Crystal  Symmetry  System  Functional  Remark  Result  observed
Zr2Se3S3  -  2D slab, +1% in-plane biaxial strain  LDA  doubtful  IP 5.43 eV  -
Ge2Al2Se5  P-3m1  -  LDA  -  compression modulus 44 GPa  -
HfSiO4  Cmmm  -  PET-OMAD-S+D3(BJ) (machine-learned potential)  -  atomic volume 10.0 Å³ per atom  HfSiO4 (I41/amd): volume = 10.73 Å³/atom (diffraction)
SnMgN2  P3m1  constrained to the MgGeN2 lattice  r²SCAN  -  computed E_gap 0.72 eV  unstrained SnMgN2 (alloy, Fm-3m): band gap = 2.3 eV
Al2IrMn  P4/mmm  constrained to the MnNiAl2 lattice  PBE  -  DOS within ~0.2 eV of EF 0.486 states/eV per atom; average band velocity magnitude at EF 4.509 10⁵ m/s; near-EF spin polarization -69.86 %; largest on-site spin moment 1.690 μB  -
PbS  Fm-3m  constrained to the PbSe lattice  HSE06  -  computed minimum direct energy gap 1.208 eV  unstrained PbS (rocksalt, Fm-3m): smallest direct gap = 0.41 eV (300 K)
Ga2Sc8LuYN12  C2/m  -  r²SCAN  -  atomic volume 11.6 Å³ per atom  -
GaInN2  P3m1  -0.5% [11-20] uniaxial strain  PBEsol  -  lattice parameter a 3.354 angstrom; unit cell dimension c 5.506 angstrom; ρ_calc 6.602 g/cc; average distance from each atom to its closest neighbor 1.991 angstrom; distance from indium to the closest atom in its first coordination shell 2.101 angstrom; longest In bond length in the first coordination shell 2.170 angstrom  -